| Compound | Space group | Case | Functional | Remark | Result | observed |
|---|---|---|---|---|---|---|
| tetragonal RhCuAl4 | P4/mmm | at 5 gigapascals | DFT-r2SCAN | - | lattice constant a 4.178 Å; lattice constant c 5.417 Å; density 4.817 g/cm³; mean distance to the nearest neighbour 2.488 Å; shortest distance from Rh to its first shell of neighbours 2.492 Å; longest distance from Rh to its first shell of neighbours 2.709 Å | - |
| rhombohedral TaNb3C2N2 | R-3m | -1.6% isotropic strain within the (0001) plane | DFT-PBE | - | density of states within about 0.2 eV of the Fermi level 0.429 states/eV per atom; energy relative to the unstrained cell 9.737 meV/atom; mean in-plane stress, positive in tension -8.663 GPa | - |
| tetragonal VHfCN | P4/mmm | - | RPBE | doubtful | net magnetic moment 0.07 μB/atom | - |
| hexagonal HfB2 | P6/mmm | at 16 gigapascals | PET-OMat-S (machine-learned potential) | - | volume 9.4 Å³/atom | HfB2 (P6/mmm) at ambient pressure: volume 9.90 Å³/atom (diffraction) |
| rhombohedral SrHfP2 | R-3m | at 1.5 gigapascals | DFT (LDA) | - | volume 21.0 Å³/atom | - |
| orthorhombic Pb3ZrF10 | Pmmm | - | DFT (LDA) | - | mean electron effective mass 0.47 m_e | - |
| tetragonal BaSrTi2O6 | P4mm | - | DFT-r2SCAN | doubtful | hole mass (harmonic mean over directions) 1.229 m_e | - |
| trigonal Mo3ReS4Se4 | P3m1 | at 2 gigapascals | DFT (LDA) | - | net magnetic moment 0.00 μB/atom | - |
| trigonal Si3C2Ge | P3m1 | - | DFT (LDA) | - | formation energy 0.18 eV/atom | - |
| GaSb | - | - | HSEsol | - | calculated smallest direct gap 0.763 eV | band gap 0.81 eV (zinc blende, 0 K, low-temperature photoluminescence) |
| CdZn3S3Se | Cm | +1.6% biaxial strain in the (001) plane, other dimensions held | DFT-PBE | - | static dielectric constant 10.4 | - |
| ZrAsF | P-6m2 | at 2 GPa | vdW-DF-cx | - | calculated band gap 0.00 eV | - |
| h-BN | P63/mmc | - | GW (G₀W₀@PBE) | - | calculated band gap 4.92 eV | band gap 5.9 eV (hexagonal) |
| TaVSe5 | Pm | +2% biaxial strain in the (001) plane, other dimensions held | HSE03 | - | calculated band gap 0.64 eV | - |
| rhombohedral Li2MgMn3O8 | R-3m | - | DFT-HSE06 | - | largest spin moment on one atom 2.691 μB | Li2MgMn3O8 (cation-ordered cubic spinel, P4332): ordered moment 3 μB (powder, for Mn, 1.8 K, SQUID magnetisation isotherm up to 7 T) |
| tetragonal CoRuCuAl | I-4m2 | - | DFT-PBEsol | - | net magnetic moment 0.42 μB/atom | - |
| TaNbC2 | P-6 | +1.6% biaxial strain in the (0001) plane | DFT-r2SCAN | - | density of states within about 0.4 eV of the Fermi level 0.473 states/eV per atom; energy relative to the unstrained cell 6.561 meV/atom; mean in-plane stress, positive in tension 5.477 GPa | - |
| Zr3GeO8 | C2/m | on the lattice of Sn3GeO8 | vdW-DF2 | - | calculated smallest direct gap 1.604 eV | - |
| rhombohedral Zr3N | R-3c | - | DFT-r2SCAN | - | density of states at the Fermi level 0.760 states/eV per atom | - |
| Co2Ge | Pnma | +2% biaxial strain in the (010) plane, other dimensions held | vdW-DF2 | - | density of states within about 0.4 eV of the Fermi level 1.008 states/eV per atom; spin polarisation near the Fermi level -32.95 %; largest spin moment on one atom 0.768 μB | - |
| NbMoSe2Te2 | P-6m2 | - | PBE+D3(BJ) | doubtful: the average over energy may be far from the value at the Fermi level itself, and can even change the other way | density of states within about 0.2 eV of the Fermi level 0.815 states/eV per atom | - |
| trigonal InGa5As5Sb | P3m1 | - | DFT (LDA) | - | volume 23.9 Å³/atom | - |
| hexagonal BiVS4 | P-6m2 | magnetic ordering: ferromagnetic | PBE+D3(BJ) | - | calculated band gap 0.00 eV | - |
| tetragonal HgBr2 | P4_2/nmc | (001) in-plane biaxial strain of -3%, no out-of-plane cell relaxation | TASK | - | calculated band gap 2.43 eV | unstrained HgBr2 (Cmc21): band gap 3.3 eV |
| L12 CoPd3 | - | - | SevenNet-l3i5 (machine-learned potential) | - | formation energy 0.04 eV/atom | - |
| monoclinic Ta2NbWSe8 | P2/m | - | DFT-r2SCAN | doubtful: it includes the strain energy of another functional's geometry | formation energy -0.60 eV/atom | - |
| rhombohedral Mn2Ni4AuSi | R-3m | - | SevenNet-l3i5 (machine-learned potential) | - | elastic constant C44 26.48 GPa | - |
| Pt4GeSi3 | Pm | - | DFT (LDA) | - | volume 15.1 Å³/atom | - |
| cubic Te | Pm-3m | at 4 gigapascals | PET-OMAD-S (machine-learned potential) | - | volume 29.1 Å³/atom | Te (P3121) at ambient pressure: volume 34.00 Å³/atom (diffraction) |
| ilmenite-type LiTaO3 | - | - | HSE06@PBE | - | calculated smallest direct gap 6.334 eV | LiTaO3 (R3c): smallest direct gap 4.9 eV (298 K) |
| nichromite (NiCr2O4) | - | -2.25% [001] uniaxial strain | DFT-r2SCAN | - | density of states within about 0.4 eV of the Fermi level 0.360 states/eV per atom; spin polarisation near the Fermi level 100 %; largest spin moment on one atom 2.811 μB | unstrained NiCr2O4 (Fddd): ordered moment 1.83 μB (for Ni, 2 K, neutron powder diffraction) |
| rhombohedral GaAlAsBi | R3m | - | DFT-PBE | - | lattice constant a 4.314 Å; lattice constant c 21.19 Å; density 5.552 g/cm³; mean distance to the nearest neighbour 2.568 Å; shortest distance from Al to its first shell of neighbours 2.484 Å; longest distance from Al to its first shell of neighbours 2.706 Å | - |